First-principles data

Within PBEsol, cubic TiS2 [Fd-3m] is found to have an average volume per atom of 18.5 Å³ per atom. Experimentally, TiS2 (C2/m) has a volume of 39.12 Å³/atom (diffraction). CaAu2F8 [C2/m] was studied in r2SCAN+rVV10 (remark: without LO-TO splitting), where its maximum zone-center phonon frequency (no LO-TO splitting) equals 604 cm⁻¹. ZnY3C [Pm-3m] was studied in LDA (remark: doubtful: the average over energy may be far from the value at the Fermi level itself, and can even change the other way), where its density of states N(E) averaged over approximately E_F ± 0.2 eV equals 1.368 states/eV per atom. Within PBEsol, MgZrTa [Cmme] is found to have an average volume per atom of 20.3 Å³ per atom.